PBE+D3(BJ) run on TiPt3SSe7 (space group P3m1), +1.2% biaxial strain in the (11-20) plane finished: strain perpendicular to the (11-20) plane = -0.625 %
PET-MAD-S 1.6 (machine-learned potential) run on cubic CsPbF3 (space group Pm-3m) finished: mean atomic volume = 22.5 A^3/atom [expt.: volume 22.12 Å³/atom (diffraction)]